First-principles data

crystal; symmetry; system; method; remark; result; expt.
tetragonal As3 Be4 Rb1; P4/mmm; neutral point defect v_Be, calculated in a cell of 32 atoms; HSE; doubtful; computed widest DOS gap near the Fermi level EF 0.627 eV; -
Ba3SnS4; Pmm2; -; HSE; -; "computed widest DOS gap near the Fermi level EF 1.414 eV; computed energy separation between the highest filled and lowest empty states 1.414 eV"; -
Hf1 S8 Ti1 Zr2; -; neutral point defect v_S (site 8 of 8) in a sheet, calculated in a cell of 36 atoms; HSE; -; "computed widest DOS gap near the Fermi level EF 0.996 eV; computed energy separation between the highest filled and lowest empty states 0.865 eV; total magnetic moment per cell 2 Bohr magnetons; highest spin magnetic moment among all atomic sites 0.748 Bohr magnetons"; -
monoclinic C1 Cs2 O3; P2₁/c; neutral point defect v_O (site 2 of 3), calculated in a cell of 24 atoms; HSE; -; "computed widest DOS gap near the Fermi level EF 2.966 eV; computed energy separation between the highest filled and lowest empty states 2.966 eV"; -
In2S5; Cc; -; PBEsol+D3(BJ); -; "computed widest DOS gap near the Fermi level EF 0.989 eV; computed energy separation between the highest filled and lowest empty states 0.989 eV"; -
rhombohedral Ba3 O6 Se1; R3̄; neutral point defect v_O, calculated in a cell of 30 atoms; AM05; -; "computed widest DOS gap near the Fermi level EF 1.882 eV; computed energy separation between the highest filled and lowest empty states 1.882 eV"; -
chalcopyrite CuGaSe2; I-42d; B substituting for Ga, 1 in 10; PBE0; -; "computed widest DOS gap near the Fermi level EF 2.242 eV; computed energy separation between the highest filled and lowest empty states 2.242 eV"; undoped CuGaSe2 (I-42d): band gap 1.65 eV (optical absorption)
monoclinic Ca2 Hf1 O6 Pb1; P2₁/c; -; AK13; -; "computed widest DOS gap near the Fermi level EF 2.834 eV; computed energy separation between the highest filled and lowest empty states 2.834 eV"; -
orthorhombic Cs1 Cu1 La2 Se4; Cmcm; -; HSE; -; "computed widest DOS gap near the Fermi level EF 1.878 eV; computed energy separation between the highest filled and lowest empty states 1.878 eV"; -
Sr2AgCuAs2; P-6m2; Se substituting for As (next to 3 Ag), 1 in 24; HSE; -; "computed widest DOS gap near the Fermi level EF 0.538 eV; computed energy separation between the highest filled and lowest empty states 0.000 eV"; -
tetragonal Cd3 Mg1 S4; P4̄m2; point defect Se_S (next to 2 Cd and 2 Mg), 1 out of 16; DFT-LDA; -; "computed widest DOS gap near the Fermi level EF 1.197 eV; computed energy separation between the highest filled and lowest empty states 1.197 eV"; -
orthorhombic Ge1 Hf1 O8 Sn2; Cmmm; -; HSE; -; "computed widest DOS gap near the Fermi level EF 3.659 eV; computed energy separation between the highest filled and lowest empty states 3.659 eV"; -
orthorhombic Os1 Si2; Cmce; point defect Ru_Os (site 2 of 2), 1 out of 8; BEEF-vdW; -; "computed widest DOS gap near the Fermi level EF 0.814 eV; computed energy separation between the highest filled and lowest empty states 0.814 eV"; undoped Os1 Si2 (β-FeSi2 type, orthorhombic, Cmce): band gap 1.4 eV (300 K, indirect)
rock-salt PbSe; Fm3̄m; point defect Li_Pb, 1 out of 16; HSE; -; "computed widest DOS gap near the Fermi level EF 0.637 eV; computed energy separation between the highest filled and lowest empty states 0.000 eV"; undoped PbSe (rocksalt, Fm-3m): band gap 0.26 eV (direct)
monoclinic Ge4 Si1; Cm; -; HISS; -; "computed widest DOS gap near the Fermi level EF 1.365 eV; computed energy separation between the highest filled and lowest empty states 1.365 eV"; Ge0.8Si0.2 (alloy, Fd-3m): band gap 0.86 eV (single crystal)
BaSr2S3; Immm; -; r²SCAN; -; "computed widest DOS gap near the Fermi level EF 2.754 eV; computed energy separation between the highest filled and lowest empty states 2.754 eV"; -
rhombohedral BiFeO₃; -; point defect Be_Fe, 1 out of 8; GGA-PBEsol; -; "computed widest DOS gap near the Fermi level EF 0.369 eV; computed energy separation between the highest filled and lowest empty states 0.000 eV"; -
BaCN2; R-3c; -; BEEF-vdW; -; "computed widest DOS gap near the Fermi level EF 1.805 eV; computed energy separation between the highest filled and lowest empty states 1.805 eV"; -
cubic Ba2 Ir1 Nb1 O6; Fm3̄m; -; HSE; -; "computed widest DOS gap near the Fermi level EF 2.943 eV; computed energy separation between the highest filled and lowest empty states 2.943 eV"; -
tetragonal Be2 S1 Se4 Zn3; I4̄m2; -; DD-r²SCANH; -; "computed widest DOS gap near the Fermi level EF 3.492 eV; computed energy separation between the highest filled and lowest empty states 3.492 eV"; -
monoclinic As6 Ga7 In1 P2; Cm; point defect Bi_As (site 3 of 6), 1 out of 12; r²SCAN+D3(BJ)-ATM+SOC; -; "computed widest DOS gap near the Fermi level EF 0.280 eV; computed energy separation between the highest filled and lowest empty states 0.280 eV"; -
orthorhombic Cd3 Pb1 Se3 Te1; Pmm2; point defect As_Te, 1 out of 4; HSE; -; "computed widest DOS gap near the Fermi level EF 1.932 eV; computed energy separation between the highest filled and lowest empty states 0.000 eV"; -
tetragonal Cd1 Ge1 N2; I4̄2d; -; WC; -; "computed widest DOS gap near the Fermi level EF 0.816 eV; computed energy separation between the highest filled and lowest empty states 0.816 eV"; -
rhombohedral Cd1 Cs2 K2 P2; R3̄m; neutral point defect Cs_K, calculated in a cell of 49 atoms; B3PW91; -; "computed widest DOS gap near the Fermi level EF 1.818 eV; computed energy separation between the highest filled and lowest empty states 1.818 eV"; -
monoclinic Ca1 O4 W1; C2/c; point defect Se_O, 1 out of 16; DD-r²SCANH; -; "computed widest DOS gap near the Fermi level EF 4.561 eV; computed energy separation between the highest filled and lowest empty states 4.561 eV"; -
triclinic Ge2 O5 Sr1; P1̄; -; r²SCAN50; -; "computed widest DOS gap near the Fermi level EF 8.453 eV; computed energy separation between the highest filled and lowest empty states 8.453 eV"; -
trigonal H6 Li2 O6 Pt1; P3̄; point defect Pb_Li, 1 out of 6; rSCAN; -; "computed widest DOS gap near the Fermi level EF 1.636 eV; computed energy separation between the highest filled and lowest empty states 0.000 eV"; -
cubic Gd₂O₃; -; point defect Ru_Gd (site 1 of 2), 1 out of 16; HSE; doubtful; computed widest DOS gap near the Fermi level EF 2.474 eV; undoped Gd2O3 (cubic, Ia-3): band gap 5.4 eV
monoclinic Cd2 Hg1 Se3; P2₁; neutral point defect v_Se (site 2 of 3), calculated in a cell of 24 atoms; HSE; -; "computed widest DOS gap near the Fermi level EF 1.632 eV; computed energy separation between the highest filled and lowest empty states 1.632 eV"; -
trigonal S3 Se4 Te1 Zn8; P3m1; point defect Ga_Zn (site 2 of 8), 1 out of 24; r²SCAN; -; "computed widest DOS gap near the Fermi level EF 0.492 eV; computed energy separation between the highest filled and lowest empty states 0.000 eV"; -
hexagonal perovskite BaNiO₃; -; point defect Ge_O, 1 out of 18; HSE; -; "computed widest DOS gap near the Fermi level EF 1.199 eV; computed energy separation between the highest filled and lowest empty states 1.199 eV; total magnetic moment per cell 2 Bohr magnetons; highest spin magnetic moment among all atomic sites 0.869 Bohr magnetons"; -
hexagonal Li1 Nb1 Te2; P6₃/mmc; -; HSE; -; "computed widest DOS gap near the Fermi level EF 0.835 eV; computed energy separation between the highest filled and lowest empty states 0.835 eV"; -